We ran PBE+D3(BJ) on As2Te2Se in #160 (remark: without LO-TO splitting) and found that its highest Γ-point phonon frequency is 209 cm-1.

We ran rigid-ion Morse (force field) on ZrGeSi2O8 in #6 (remark: without LO-TO splitting) and found that its highest Γ-point phonon frequency is 990 cm-1.

When YAl3O6 in #146 (ε_[0001] = -2.4%, uniaxial) is calculated with LDA (remark: without LO-TO splitting), the highest Γ-point phonon frequency is 776 cm-1.

When Mg2STe in P63mc is calculated with PBEsol (remark: without LO-TO splitting), the highest Γ-point phonon frequency is 381 cm-1.

When CdHgZnTe3 in #156 (biaxial ε_∥ = -1.2%, (0001) plane) is calculated with PBEsol (remark: without LO-TO splitting), the highest Γ-point phonon frequency is 180 cm-1.

We ran MACE-MPA-0 (machine-learned potential) on BaCaHfZrO6 in #47 (remark: without LO-TO splitting) and found that its highest Γ-point phonon frequency is 779 cm-1.

When In3P2Sb in #119 is calculated with TPSS (remark: without LO-TO splitting), the highest Γ-point phonon frequency is 292 cm-1. As measured, In3P2Sb (alloy, F-43m) has a highest zone-centre phonon of 295 cm⁻¹ (film, room-temperature Raman scattering).

When CaSrZr2O6 in P4/mmm is calculated with rigid-ion Morse (force field) (remark: without LO-TO splitting), the highest Γ-point phonon frequency is 920 cm-1.

We ran PET-OMAD-S (machine-learned potential) on AgCuCl2 in #156 (remark: without LO-TO splitting) and found that its highest Γ-point phonon frequency is 272 cm-1.

When TiSi in Cmmm (+2.25% biaxial strain in the (001) plane) is calculated with PBE (remark: without LO-TO splitting), the highest Γ-point phonon frequency is 347 cm-1.

We ran PBE on C1b MnPtSb (remark: without LO-TO splitting) and found that its highest Γ-point phonon frequency is 165 cm-1.

We ran PBE on Cd3S2Te in P3m1 (-1% biaxial strain in the (0001) plane) (remark: without LO-TO splitting) and found that its highest Γ-point phonon frequency is 275 cm-1.

When L12 PtNi3 (2 GPa) is calculated with PET-OMat-S (machine-learned potential) (remark: without LO-TO splitting), the highest Γ-point phonon frequency is 260 cm-1.

When ZnHfO3 in Cm is calculated with SevenNet-l3i5 (machine-learned potential) (remark: without LO-TO splitting), the highest Γ-point phonon frequency is 739 cm-1.

When gallium(III) nitride in #194 is calculated with rev-vdW-DF2 (remark: without LO-TO splitting), the highest Γ-point phonon frequency is 714 cm-1. Measurements on GaN (F-43m) find a highest zone-centre phonon of 552 cm⁻¹.

When zincblende cadmium(II) oxide (biaxial ε_∥ = -1.5%, (001) plane) is calculated with PBEsol (remark: without LO-TO splitting), the highest Γ-point phonon frequency is 354 cm-1. When unstrained CdO (rocksalt, Fm-3m) is measured, the highest zone-centre phonon is 262 cm⁻¹ (infrared measurements).

We ran PBEsol on Ga2AlP3 in #156 (biaxial ε_∥ = -1%, (0001) plane) (remark: without LO-TO splitting) and found that its highest Γ-point phonon frequency is 445 cm-1.

When Y2Sc3AlN6 in #8 is calculated with MACE-MPA-0+D3(BJ) (machine-learned potential) (remark: without LO-TO splitting), the highest Γ-point phonon frequency is 654 cm-1.

When RhNiAl2 in P4/mmm is calculated with r²SCAN (remark: without LO-TO splitting), the highest Γ-point phonon frequency is 408 cm-1.

We ran SevenNet-l3i5 (machine-learned potential) on delafossite silver chromite in #166 (remark: without LO-TO splitting) and found that its highest Γ-point phonon frequency is 571 cm-1.

When Ti2RuNiSi2 in #11 is calculated with PET-OMat-S (machine-learned potential) (remark: without LO-TO splitting), the highest Γ-point phonon frequency is 417 cm-1.

We ran SevenNet-l3i5 (machine-learned potential) on TiSe in P63/mmc (remark: without LO-TO splitting) and found that its highest Γ-point phonon frequency is 204 cm-1.

We ran LDA on tungsten disulphide in #194 (ε_[11-20] = +1%, uniaxial) (remark: without LO-TO splitting) and found that its highest Γ-point phonon frequency is 441 cm-1. As measured, WS2 (P63/mmc) has a highest zone-centre phonon of 438 cm⁻¹ (at 300 K, by infrared reflectance, on a pressed pellet).

We ran PBEsol on Ga2Al3As5 in R3m (remark: without LO-TO splitting) and found that its highest Γ-point phonon frequency is 378 cm-1.